With vdW-DF-cx, we obtain for cubic perovskite BaZrO3 (uniaxial strain ε = -2.4% along [110]) a calculated smallest valence-to-conduction band gap at the same k-point of 3.133 eV. Measurements on unstrained BaZrO3 (cubic perovskite, Pm-3m) find a smallest direct gap of 5.3 eV (Gamma-Gamma).

Calculations on Sc4YB2N7 (Cm) with DFT-PBEsol yield a calculated smallest valence-to-conduction band gap at the same k-point of 0.801 eV.

Calculations on Au2Na3Ag3Se4 (Cm) with RPBE yield a calculated smallest valence-to-conduction band gap at the same k-point of 0.831 eV.

With HSE06@PBE, we obtain for HfO2 (Pca21) (+2% biaxial strain in the (001) plane) a calculated smallest valence-to-conduction band gap at the same k-point of 6.565 eV. Measurements on unstrained HfO2 (monoclinic, P21/c) find a smallest direct gap of 5.61 eV (powder, 300 K, diffuse reflectance).

Calculations on LuAl3C3 (P63/mmc) with DFT-PBE (remark: doubtful: the gap is so narrow that the bands may be crossed or inverted) yield a calculated smallest valence-to-conduction band gap at the same k-point of 1.205 eV.

With GW (G0W0 from LDA), we obtain for MgS2 (R-3m) (initial structure: C2/m) a calculated smallest valence-to-conduction band gap at the same k-point of 2.307 eV.

Calculations on InSe (Pnnm) (Pnnm starting model) with DFT-PBEsol yield a calculated smallest valence-to-conduction band gap at the same k-point of 1.017 eV. In the lab, InSe (rhombohedral, R3m) shows a smallest direct gap of 1.35 eV.

With DFT-PBE, we obtain for GeSi3 (P3m1) (+2.4% biaxial strain in the (0001) plane, other dimensions held) a calculated smallest valence-to-conduction band gap at the same k-point of 0.337 eV.

Calculations on BP (F-43m) (on the lattice of BAs) with GW (G0W0 from PBE) yield a calculated smallest valence-to-conduction band gap at the same k-point of 4.098 eV. As measured, BP (F-43m) has a smallest direct gap of 4.25 eV (film, photo- and electroreflectance).

Calculations on In2Ga3AlAs6 (Cm) (+0.5% (001) biaxial strain) with DFT-HSE06 yield a calculated smallest valence-to-conduction band gap at the same k-point of 0.991 eV.

With DFT-PBE, we obtain for Zn5SSe4 (R3m) (+1% biaxial strain in the (0001) plane) a calculated smallest valence-to-conduction band gap at the same k-point of 1.387 eV. In experiments on ZnS0.2Se0.8 (P63mc), the band gap is 2.84 eV (nanostructure, UV-vis absorption edge).

Calculations on a two-dimensional crystal of ordered Hf0.5Ti0.5S2 with revTPSS yield a calculated smallest valence-to-conduction band gap at the same k-point of 0.531 eV.

With rSCAN, we obtain for cubic perovskite BaTiO3 (+1.5% equibiaxial strain in (110), other strain components zero) a calculated smallest valence-to-conduction band gap at the same k-point of 2.166 eV. In the lab, unstrained BaTiO3 (Pm-3m) shows a band gap of 3.41 eV (thermal gap from high-temperature equilibrium conductivity (above 600 C), conductivity minimum vs PO2).

With SCAN, we obtain for ordered KTa0.5Nb0.5O3 (Fm-3m) a calculated smallest valence-to-conduction band gap at the same k-point of 2.286 eV.

With DFT-r2SCAN, we obtain for Ga5B2N7 (R3m) a calculated smallest valence-to-conduction band gap at the same k-point of 2.856 eV.

With PBE0@PBE, we obtain for high cristobalite (SiO2) (+1% (111) biaxial strain) a calculated smallest valence-to-conduction band gap at the same k-point of 7.883 eV. Measurements on unstrained SiO2 (P42/mnm) find an optical gap of 8.75 eV (single crystal, 290 K, optical absorption threshold).